Compound; Symmetry; Case; Method; Result; measured
MgO; F-43m; -; r²SCAN, for one domain at 0 K; magnitude of the longitudinal piezoelectric coefficient d_33 along c 0.0 pC/N; -
AsSiTa; P4/nmm; -; GGA-PBEsol; "modulus of elasticity in shear 112 GPa; elastic modulus 277 GPa"; -
In₂O₆SnZn; R3; -; r²SCAN; magnetic moment 0.00 μB/atom; -
BiSnTe₃; R3m; -; Eliashberg theory (on r²SCAN's linear response, with PBEsol's spin-orbit correction); "γ (r2SCAN, with SOC correction if any) 12.80 mJ/(mol K²); T_c (anisotropic Eliashberg, r2SCAN, any SOC correction included) 3.2 K; electron-phonon coupling parameter λ_el-ph 0.88; isotropic Eliashberg T_c 3.1 K; r2SCAN pairing gap variation over the Fermi surface, with spin-orbit correction if any 23 %; London magnetic penetration depth of the defect-free crystal (r2SCAN plus any SOC correction) 107 nm"; -
Cu₃Zr; Pmmn; -; r²SCAN; "modulus of elasticity in shear 37 GPa; elastic modulus 102 GPa"; -
Mn3Al2Ge; C2/m; -; r²SCAN; "ρ 5.82 g/cm3; energy relative to competing phases 21 meV per atom; crystal binding energy relative to isolated atoms 3.70 eV/atom; density of states at the Fermi level 0.41 per eV per atom"; -
CdIn₂P₄Sn; I4̄2m; temperature: 300; r²SCAN+rVV10; r2SCAN BTE lattice thermal conductivity along c at 300 K 25.98 W/m-K; -
Se₄SnZr; P2/m; -; HSE; calculated band-gap energy 0.23 eV; -
InMg₄Ni(013) surface; Immm; spin-unpolarized; r²SCAN; E_vac − E_F 3.63 eV; -
Mg₂O₁₂Zr₅; P1̄; -; HSE; calculated band-gap energy 5.71 eV; -
Si2TeS2; Cc; -; strained cells' stresses (r²SCAN+rVV10); longitudinal elastic modulus (AMSET input) 21 GPa; -
SeTe₂Zn₃(010) surface; Cc; -; r²SCAN+rVV10; E_surf 0.46 J/m²; -
C₄N₄Te; P2₁2₁2₁; -; r²SCAN; volume per atom 17.9 Å^3/atom; volume = 16.72 Å³/atom (173 K, diffraction)
Ga₂GeN₄Zn; Pmn2₁; -; r²SCAN, of the electrons alone, at long wavelengths; "n_max − n_min 0.033; refractive index n 2.337"; -
TlAg(SeO4)2; C2/m; (10-1) surface; r²SCAN; E_surf 0.31 J/m²; -
OTeZr; P4/nmm; -; r²SCAN+rVV10; volume per atom 20.0 Å^3/atom; -